Computed values

TeSO6 (space group R-3, No. 148) | HSE06@PBE | computed bandgap: 2.8 eV
CoPdGe (space group P4/nmm, No. 129), in the unit cell of TiPdGe | WC | electronic density of states near the Fermi level (within about 0.2 eV): 1.072 states/eV per atom | electron spin polarization in an energy window around E_F: -71.80 % | largest atomic spin magnetic moment: 0.776 μ_B
AlGa3P4 (space group P-43m, No. 215) | GW (G0W0@PBEsol) | computed minimum direct band gap: 2.078 eV
LaLuIn2O6 (space group R32, No. 155) | MACE-MPA-0 (machine-learned potential) | formation enthalpy: -2.6 eV per atom
Cu2Sc3GaO8 (space group R-3m), +3% biaxial strain in the (11-20) plane | MACE-MPA-0 (machine-learned potential) | cell volume per atom: 12 Å^3/atom
Nb3CP2 (space group P-3m1) | MACE-MPA-0 (machine-learned potential) | lowest q = 0 optical phonon frequency ν_opt (minus sign if imaginary): 38.11 cm^-1
EuLaB12 (space group P4/mmm, No. 123) | PBE+U | cell volume per atom: 10 Å^3/atom
RuFeS4 (space group P2/m, No. 10) | MACE-MPA-0 (machine-learned potential) | formation enthalpy: -0.4 eV per atom
Sr2TiSnO6 (space group Fm-3m, No. 225), uniaxially strained by -0.8% along [110] | DFT (PBE) | total energy per atom referenced to zero strain: 0.643 meV/atom | uniaxial normal stress (compression negative): -1.849 GPa
FeB-type TiSi (space group Pnma, No. 62), uniaxially strained by +2% along [001] | DFT (PBE) | lowest q = 0 optical phonon frequency ν_opt (minus sign if imaginary): 160.3 cm^-1
open-framework Si (Si24), +3% biaxial strain parallel to (100) | DFT (PBEsol) | a: 3.779 Å | unit-cell edge length b: 11.01 Å | c-axis lattice parameter: 13.04 Å | ρ: 2.063 g/cc | average distance from each atom to its closest neighbor: 2.372 Å | minimum distance from Si to its nearest neighbors: 2.369 Å [experiment: Si (Cmcm): a = 3.818, b = 10.692, c = 12.637 Å (powder X-ray diffraction, on the paper's own axes); unstrained Si (Si24, Cmcm): density = 2.163 g/cm³]
TaWSe4, nanosheet, +0.5% in-plane uniaxial strain perpendicular to the shortest lattice vector | DFT (PBE) | vacuum work function: 5.3 eV
BP (space group P63/mmc, No. 194) | DFT-LDA | cell volume per atom: 15 Å^3/atom [experiment: BP (F-43m): volume = 11.77 Å³/atom (diffraction)]
ScAlAs2 (space group P4/mmm, No. 123) | SevenNet-l3i5 (machine-learned potential) | compression modulus: 82 GPa
Ba2SnAs2 (space group Cmc21, No. 36) | DFT (PBEsol) | cell volume per atom: 32 Å^3/atom
Na2CoRuO4 (space group C2/m), +2.4% biaxial strain in the (100) plane, other dimensions held | DFT (PBE) | electronic density of states near the Fermi level (within about 0.2 eV): 0.629 states/eV per atom | electron spin polarization in an energy window around E_F: -78.62 % | largest atomic spin magnetic moment: 2.580 μ_B | total energy per atom referenced to zero strain: 10.15 meV/atom | average in-plane normal stress (+ tensile, − compressive): 5.635 GPa